{"compound": "ordered Ga0.125Al0.875As0.5Sb0.5", "space_group": "R3m", "system": "neutral gallium-on-aluminum antisite (site 3 of 7), 48-atom cell", "method": "HSE06", "computed max. energy gap near E_F [eV]": 1.122, "computed energy separation between the highest filled and lowest empty states [eV]": 1.122}
{"compound": "InAlSe3", "space_group": "Cmc2_1", "system": "neutral selenium-on-aluminum antisite, 30-atom cell", "method": "GW (G₀W₀@r2SCAN)", "computed max. energy gap near E_F [eV]": 0.950, "computed energy separation between the highest filled and lowest empty states [eV]": 0.950}
{"compound": "K2AlH5", "space_group": "P4/mmm", "system": "neutral Cu interstitial, 32-atom cell", "method": "DD-RSH-CAM", "computed max. energy gap near E_F [eV]": 2.273, "computed energy separation between the highest filled and lowest empty states [eV]": 1.609, "net spin magnetization integrated over the cell [μ_B]": 1, "largest on-site spin moment [μ_B]": 0.023}
{"compound": "tetracalcium trialuminate", "space_group": "I-43m", "system": "substitutional antimony on the calcium site, 1 in 8", "method": "HLE17", "computed max. energy gap near E_F [eV]": 2.414, "computed energy separation between the highest filled and lowest empty states [eV]": 0.000}
{"compound": "alpha-bismuth triselenide", "method": "HISS", "computed max. energy gap near E_F [eV]": 1.020, "computed energy separation between the highest filled and lowest empty states [eV]": 1.020, "measured": "band gap = 0.27 eV (tetradymite, 298 K)"}
{"compound": "BeZnSe2", "space_group": "Cm", "system": "neutral beryllium monovacancy (site 2 of 2), 32-atom cell", "method": "HSE12", "computed max. energy gap near E_F [eV]": 3.164, "computed energy separation between the highest filled and lowest empty states [eV]": 0.000, "largest on-site spin moment [μ_B]": 0.364}
{"compound": "Sr2MnAsO6", "space_group": "I4/m", "system": "neutral Mn vacancy, 40-atom cell", "method": "WC", "computed max. energy gap near E_F [eV]": 0.343, "computed energy separation between the highest filled and lowest empty states [eV]": 0.343}
{"compound": "LiCd2GaSe4", "space_group": "I-4", "system": "substitutional zinc on the lithium site, 1 in 4", "method": "HSE06", "computed max. energy gap near E_F [eV]": 1.931, "computed energy separation between the highest filled and lowest empty states [eV]": 0.000}
{"compound": "InAlPSb", "space_group": "P1", "system": "neutral Al vacancy (site 4 of 4), 32-atom cell", "method": "rVV10", "computed max. energy gap near E_F [eV]": 0.226, "computed energy separation between the highest filled and lowest empty states [eV]": 0.000}
{"compound": "Cs2PbTe2", "space_group": "C2/c", "system": "In substituting for Pb, 1 in 6", "method": "HISS", "computed max. energy gap near E_F [eV]": 0.881, "computed energy separation between the highest filled and lowest empty states [eV]": 0.644, "net spin magnetization integrated over the cell [μ_B]": 1, "largest on-site spin moment [μ_B]": 0.217}
{"compound": "LiCdPSe4", "space_group": "I-4", "system": "neutral cadmium-on-lithium antisite, 35-atom cell", "method": "GGA-PBEsol", "computed max. energy gap near E_F [eV]": 1.562, "computed energy separation between the highest filled and lowest empty states [eV]": 0.000}
{"compound": "La5GaTe8", "space_group": "I-4", "system": "neutral lanthanum monovacancy (site 1 of 2), 28-atom cell", "method": "r²SCAN", "computed max. energy gap near E_F [eV]": 0.579, "computed energy separation between the highest filled and lowest empty states [eV]": 0.000}
{"compound": "ordered Mg0.125Cd0.875Se0.375Te0.625", "space_group": "Cm", "system": "neutral tellurium monovacancy (site 1 of 4), 32-atom cell", "method": "GGA-PBEsol", "computed max. energy gap near E_F [eV]": 1.052, "computed energy separation between the highest filled and lowest empty states [eV]": 1.052}
{"compound": "monoclinic magnesium tungsten oxide", "system": "substitutional yttrium on the magnesium site, 1 in 4", "method": "GGA-PBEsol", "computed max. energy gap near E_F [eV]": 3.292, "computed energy separation between the highest filled and lowest empty states [eV]": 0.107, "measured": "undoped MgWO4 (wolframite, P2/c): band gap = 4.06 eV (direct, optical absorption)"}
{"compound": "Cu2CdSnSTe3", "space_group": "Cm", "system": "substitutional selenium on the tellurium site (site 2 of 2), 1 in 12", "method": "LDA", "computed max. energy gap near E_F [eV]": 0.293, "computed energy separation between the highest filled and lowest empty states [eV]": 0.000}
{"compound": "ordered Cs0.5Na0.5C", "space_group": "Pbcm", "system": "substitutional nitrogen on the carbon site (5-fold site), 1 in 16", "method": "DD-RSH-CAM", "computed max. energy gap near E_F [eV]": 4.454, "computed energy separation between the highest filled and lowest empty states [eV]": 1.377, "net spin magnetization integrated over the cell [μ_B]": 1, "largest on-site spin moment [μ_B]": 0.092}
{"compound": "iron trigallide", "space_group": "P4_2/mnm", "system": "substitutional zirconium on the iron site, 1 in 8", "method": "HISS", "computed max. energy gap near E_F [eV]": 0.638, "computed energy separation between the highest filled and lowest empty states [eV]": 0.638}
{"compound": "CuCdAlS3", "space_group": "Cm", "method": "HSE06", "computed max. energy gap near E_F [eV]": 1.961, "computed energy separation between the highest filled and lowest empty states [eV]": 1.961}
{"compound": "Hg7Se2Te5", "space_group": "Cm", "system": "neutral selenium monovacancy (site 1 of 2), 42-atom cell", "method": "B3LYP+SOC", "computed max. energy gap near E_F [eV]": 0.645, "computed energy separation between the highest filled and lowest empty states [eV]": 0.645}
{"compound": "Sc4N2Se3", "space_group": "C2/m", "system": "substitutional germanium on the nitrogen site, 1 in 6", "method": "r²SCAN", "computed max. energy gap near E_F [eV]": 0.611, "computed energy separation between the highest filled and lowest empty states [eV]": 0.333}
{"compound": "LaAgCdP2", "space_group": "P3m1", "method": "LDA", "computed max. energy gap near E_F [eV]": 0.657, "computed energy separation between the highest filled and lowest empty states [eV]": 0.657}
{"compound": "potassium silver carbonate", "space_group": "Pcca", "method": "DD-RSH-CAM", "computed max. energy gap near E_F [eV]": 5.491, "computed energy separation between the highest filled and lowest empty states [eV]": 5.491}
{"compound": "ordered In0.5Ga0.5N", "space_group": "Cm", "system": "substitutional carbon on the nitrogen site (site 8 of 8), 1 in 16", "method": "HSE06", "remark": "doubtful: a missing or small moment may come from starting with too little spin, or none", "computed max. energy gap near E_F [eV]": 1.212, "computed energy separation between the highest filled and lowest empty states [eV]": 0.000, "measured": "In0.5Ga0.5N (alloy, wurtzite, P63mc): band gap = 1.75 eV (film, 295 K, optical absorption)"}
{"compound": "AgCrTiS4", "space_group": "I212121", "method": "HSE06", "computed max. energy gap near E_F [eV]": 0.602, "computed energy separation between the highest filled and lowest empty states [eV]": 0.602, "largest on-site spin moment [μ_B]": 2.917}
{"compound": "MgCd6Te7", "space_group": "Cm", "method": "vdW-DF2", "computed max. energy gap near E_F [eV]": 0.631, "computed energy separation between the highest filled and lowest empty states [eV]": 0.631}
{"compound": "Ag2HgSiS2Se2", "space_group": "C2", "method": "vdW-DF3-opt1", "computed max. energy gap near E_F [eV]": 0.258, "computed energy separation between the highest filled and lowest empty states [eV]": 0.258}
{"compound": "ordered Mg0.25Cd0.5Hg0.25Te", "space_group": "Pm", "system": "substitutional sulfur on the tellurium site (next to 1 Cd, 2 Hg and 1 Mg), 1 in 16", "method": "DD-r2SCANH", "computed max. energy gap near E_F [eV]": 1.387, "computed energy separation between the highest filled and lowest empty states [eV]": 1.387}
{"compound": "titanium dichloride", "system": "ultrathin sheet", "method": "rMS-RPBEl", "computed max. energy gap near E_F [eV]": 1.016, "computed energy separation between the highest filled and lowest empty states [eV]": 1.016}
{"compound": "ordered Cd0.625Hg0.25Zn0.125S", "space_group": "P1", "method": "vdW-DF-cx", "computed max. energy gap near E_F [eV]": 0.859, "computed energy separation between the highest filled and lowest empty states [eV]": 0.859}
{"compound": "NaBaHfNbO6", "space_group": "F-43m", "system": "substitutional tantalum on the niobium site, 1 in 4", "method": "HSE06@PBE", "computed max. energy gap near E_F [eV]": 4.381, "computed energy separation between the highest filled and lowest empty states [eV]": 4.381}
{"compound": "ordered In0.75Ga0.25P0.75As0.25", "space_group": "Amm2", "system": "neutral phosphorus monovacancy (next to 4 In), 32-atom cell", "method": "r2SCAN+D3(BJ)", "computed max. energy gap near E_F [eV]": 0.532, "computed energy separation between the highest filled and lowest empty states [eV]": 0.000}
{"compound": "Na2AgTlF6", "space_group": "R3", "system": "substitutional tin on the thallium site, 1 in 4", "method": "HSE06", "remark": "doubtful", "computed max. energy gap near E_F [eV]": 2.117}